Simulation summary

CuTa2O6 in No. 44, (100) surface plane, t_film = 11.3 Å by r²SCAN -> maximum spin magnetic moment on a single atom 0.645 Bohr magnetons
orthorhombic CuGeO3 in No. 51, P at the O position (P_O) (3-fold site), 1-in-24 replacement by rVV10 (remark: not the ground state) -> maximum spin magnetic moment on a single atom 0.625 Bohr magnetons
monoclinic double perovskite Sr2CoWO6 by r2SCAN+rVV10 -> maximum spin magnetic moment on a single atom 2.657 Bohr magnetons; vs measured: ordered moment 2.35 μB (powder, for Co, 4 K, neutron diffraction)
Rb2VF2Cl4 in No. 12, (110) surface plane, t_film = 5.6 Å by PBEsol -> maximum spin magnetic moment on a single atom 0.765 Bohr magnetons
M'-YTaO4 in P2/c, Mo substituting for Ta, 1 in 4 by r2SCAN+D3(BJ)-ATM (remark: doubtful: differences from other cells or methods may come from unequal k-meshes, smearings or other settings) -> maximum spin magnetic moment on a single atom 0.548 Bohr magnetons
KGdS2 in R-3m by PBEsol+U -> maximum spin magnetic moment on a single atom 6.867 Bohr magnetons
CaF2 in P-62m, neutral H interstitial, 27-atom cell by r²SCAN (remark: doubtful) -> maximum spin magnetic moment on a single atom 0.444 Bohr magnetons
CsMnTe2 in No. 2 by r²SCAN -> maximum spin magnetic moment on a single atom 4.050 Bohr magnetons
TbTaO4 in No. 15 by r²SCAN -> maximum spin magnetic moment on a single atom 5.904 Bohr magnetons; vs measured: ordered moment 7.5 μB (monoclinic fergusonite (M), for Tb, 1.5 K, powder neutron diffraction)
Ra2MnF6 in No. 164 by LAK -> maximum spin magnetic moment on a single atom 4.586 Bohr magnetons
Sm2BiO2 in No. 139 by HSEsol -> maximum spin magnetic moment on a single atom 4.892 Bohr magnetons
CaNi2O5 in No. 59, (100) surface plane, t_film = 7.2 Å by HSE06 -> maximum spin magnetic moment on a single atom 0.807 Bohr magnetons
LiFePb2O6 in R3 by HSE06 (remark: doubtful: the run may have ended in a false, metastable or unconverged electronic or spin state) -> maximum spin magnetic moment on a single atom 1.041 Bohr magnetons
InGa5P2As4 in No. 8, neutral Ga-on-As antisite (Ga_As) (site 2 of 4), supercell of 36 atoms by TPSSh -> maximum spin magnetic moment on a single atom 0.000 Bohr magnetons
Ti3Cr2C2N3 in No. 166 by HSE06 -> maximum spin magnetic moment on a single atom 2.492 Bohr magnetons
α-TeVO4 in No. 14, (001) surface plane, t_film = 18.1 Å by PBEsol -> maximum spin magnetic moment on a single atom 0.995 Bohr magnetons
Ba2BiTaO6 in No. 148, Y at the Ta position (Y_Ta), 1-in-4 replacement by r2SCAN+D3(BJ)-ATM -> maximum spin magnetic moment on a single atom 0.188 Bohr magnetons
Ba3Fe2InO9 in No. 164 by HSE06 -> maximum spin magnetic moment on a single atom 3.497 Bohr magnetons
K2MnH6 in No. 225 by LAK -> maximum spin magnetic moment on a single atom 3.190 Bohr magnetons
Pt5NiCu6 in Immm, (001) surface, 5.7 Å film by PBEsol+SOC -> maximum spin magnetic moment on a single atom 0.482 Bohr magnetons, highest atom-resolved orbital moment mL in absolute value 0.132 Bohr magnetons
CsCuC2 in P42/mmc, neutral C vacancy, 32-atom cell by PBEsol (remark: doubtful: differences from other cells or methods may come from unequal k-meshes, smearings or other settings) -> maximum spin magnetic moment on a single atom 0.935 Bohr magnetons
PdBi2MnO6 in R3, Fe substituting for Mn, 1 in 4 by PBEsol (remark: not the ground state) -> maximum spin magnetic moment on a single atom 2.194 Bohr magnetons
Mn3As in No. 11, Al at the As position (Al_As), 1-in-8 replacement by r2SCAN+rVV10 -> maximum spin magnetic moment on a single atom 4.054 Bohr magnetons
NiSnO3 in R-3, (0001) surface, 9.2 Å film by WC -> maximum spin magnetic moment on a single atom 1.542 Bohr magnetons